Calculated properties

Task: estimate the r²SCAN result for FeB-type LaSi.
Answer: volume 25.9 Å³ per atom
As measured, LaSi (Pnma) has a volume of 25.16 Å³/atom (diffraction).